cubic Rb2NiF6 [Fm-3m], biaxial ε∥ = +2%, (001) plane by GGA-PBEsol -> V/N 16.8 Å^3/atom; vs experiment: unstrained Rb2NiF6 (Fm-3m): volume = 16.83 Å³/atom (diffraction)
rhombohedral NaBiS2 [R-3m] by r²SCAN -> V/N 23.8 Å^3/atom
Zn2BiNbN4 [Pm] by GGA-PBEsol -> V/N 13.1 Å^3/atom
BaZrInSi2 [Cmmm] by PET-OMat-S (machine-learned potential) -> V/N 24.8 Å^3/atom
LaInN2 [P4/mmm], at 3 GPa by r2SCAN+rVV10 -> V/N 15.6 Å^3/atom
tetragonal FePdCo2 [I4/mmm], biaxial ε∥ = -1.2%, (001) plane by CHGNet 0.3.0 (machine-learned potential) -> V/N 12.3 Å^3/atom
tetragonal CdSnO2 [P4mm] by PBE+D3(BJ) -> V/N 17.0 Å^3/atom
NbTi3O8 [C2/m], -2.4% biaxial strain in the (100) plane by PET-MAD-S 1.6 (machine-learned potential) -> V/N 10.6 Å^3/atom
monoclinic ordered In0.875Ga0.125As [Pm] by PET-MAD-S 1.6 (machine-learned potential) -> V/N 27.7 Å^3/atom
wurtzite CdSe [P6_3mc] by GGA-PBE -> V/N 29.8 Å^3/atom; vs experiment: volume = 28.05 Å³/atom (diffraction)
monoclinic TaNb2C3 [C2/m], C2/m atomic arrangement with 39% mixed pairs by SevenNet-0 (machine-learned potential) -> V/N 11.4 Å^3/atom
monoclinic Be2NiZnAl2 [Pm], pressurized to 8 GPa by MACE-MPA-0 (machine-learned potential) -> V/N 12.2 Å^3/atom
orthorhombic MnO2 [Pnnm], under uniaxial strain of +2% in the [001] direction by GGA-PBEsol -> V/N 9.1 Å^3/atom; vs experiment: unstrained MnO2 (P42/mnm): volume = 9.24 Å³/atom (diffraction)
rhombohedral NiCu4Al2 [R3m], biaxial ε∥ = +2.25%, (0001) plane by EAM (force field) -> V/N 13.5 Å^3/atom
rhombohedral ordered Sc0.5Ga0.5N [R-3m], under uniaxial strain of -1.5% in the [0001] direction by MACE-MPA-0 (machine-learned potential) -> V/N 10.4 Å^3/atom
rhombohedral InSe [R3m], biaxial ε∥ = +0.75%, (0001) plane by PBE+D3(BJ) -> V/N 29.3 Å^3/atom
tetragonal SrRh2P2 [I4/mmm] by GGA-PBE -> V/N 18.7 Å^3/atom
orthorhombic PdAuSn8 [C222] by MACE-MPA-0 (machine-learned potential) -> V/N 25.4 Å^3/atom
tetragonal TaNiGa2 [I4/mmm] by PET-OMat-S (machine-learned potential) (remark: doubtful: it relaxed to a cell whose proportions differ from the given one's by over 8%) -> V/N 15.1 Å^3/atom
trigonal Hg2MgTe3 [P3m1] by MACE-MPA-0 (machine-learned potential) -> V/N 36.3 Å^3/atom
monoclinic BiSbSTe2 [Pm] by GGA-PBEsol -> V/N 30.6 Å^3/atom
orthorhombic LuNi5Sn [Pnma] by GGA-PBE -> V/N 14.0 Å^3/atom
rhombohedral GeSb2Te4 [R-3m] by LDA -> V/N 28.8 Å^3/atom
trigonal NbBiCl [P3m1] by optB88-vdW -> V/N 23.8 Å^3/atom
rhombohedral ordered MgS0.2Te0.8 [R3m] by PET-OMat-S (machine-learned potential) -> V/N 32.1 Å^3/atom
rhombohedral ordered Sn0.125Si0.875C [R3m], biaxial ε∥ = +3%, (0001) plane by GGA-PBE -> V/N 11.8 Å^3/atom
orthorhombic ordered Hf1.5Zr0.5N [Amm2] by GGA-PBE -> V/N 15.7 Å^3/atom
hexagonal Be [P6_3/mmc], biaxial ε∥ = +0.8%, (0001) plane by GGA-PBEsol -> V/N 8.0 Å^3/atom; vs experiment: unstrained Be (P63/mmc): volume = 8.11 Å³/atom (diffraction)
tetragonal SnSeN2S [I-4m2] by PET-OMat-S (machine-learned potential) -> V/N 15.9 Å^3/atom
Ga3Sb2As [Imm2] by GGA-PBE -> V/N 27.9 Å^3/atom
CsKAgSbCl6 [F-43m] by PET-OMAD-S (machine-learned potential) -> V/N 29.2 Å^3/atom
LiAgGeS3 [P21], +1% biaxial strain in the (001) plane by GGA-PBE -> V/N 22.1 Å^3/atom